## Sr₂ErGaS₅ (space group Cmc2₁)
r2SCAN results
remark: 4f levels left out
computed least direct gap: 2.27 eV

## EuMgF₄ (space group Cmcm)
HSE06 results
computed least direct gap: 3.16 eV

## Rb2UB2O7 (space group C2/c)
r2SCAN results
computed least direct gap: 2.55 eV
computed band gap with spin-orbit coupling: 2.36 eV

## bismuth triazide (Bi(N₃)₃) (space group P1̄)
HSE06 results
computed least direct gap: 3.06 eV
computed band gap with spin-orbit coupling: 2.46 eV
computed least direct gap with spin-orbit coupling: 2.51 eV

## C₁₄H₂₀N₄S (space group P2₁)
HSE06 results
computed least direct gap: 2.87 eV
computed band gap with spin-orbit coupling: 2.83 eV

## holmium pentaphosphide (HoP₅) (space group P2₁/m)
HSE06 results
remark: 4f levels left out
computed least direct gap: 1.35 eV

## LiBaNpTe₃ (space group Cmcm)
HSE06 results
computed least direct gap: 1.40 eV

## Sr₇NbSi₂N₉ (space group P2₁/m)
HSE06 results
computed least direct gap: 2.70 eV
computed band gap with spin-orbit coupling: 2.70 eV

## Na₃Tb₂YTe₆ (space group C2/m)
r2SCAN+rVV10 results
remark: 4f levels left out
computed least direct gap: 2.05 eV
computed band gap with spin-orbit coupling: 1.14 eV
computed least direct gap with spin-orbit coupling: 1.92 eV

## Na₂Cu₂Zr₃S₈ (space group C2/m)
HSE06 results
computed least direct gap: 1.65 eV
computed band gap with spin-orbit coupling: 1.59 eV

## CrI2 (space group C2/m)
HSE06 results
computed least direct gap: 2.55 eV
computed band gap with spin-orbit coupling: 2.44 eV

## La3Ga2CrO9 (space group P-3m1)
HSE06 results
computed least direct gap: 3.92 eV

## C₁₄H₈ClCuN₄ (space group P2/c)
HSE06 results
computed least direct gap: 1.82 eV
computed band gap with spin-orbit coupling: 1.45 eV

## BaYFe₂O₅ (space group P4/mmm)
HSE06 results
computed least direct gap: 1.65 eV

## Tl₂Ba₂PbCu₂O₈ (space group I4/mmm)
HSE06 results
computed least direct gap: 1.43 eV
computed band gap with spin-orbit coupling: 1.16 eV

## CsPbBrCl₂ (space group P4/mbm)
HSE06 results
computed least direct gap: 2.61 eV
computed band gap with spin-orbit coupling: 1.71 eV
computed least direct gap with spin-orbit coupling: 1.71 eV
observed: CsPbBrCl2 (alloy, Pnma): band gap = 2.88 eV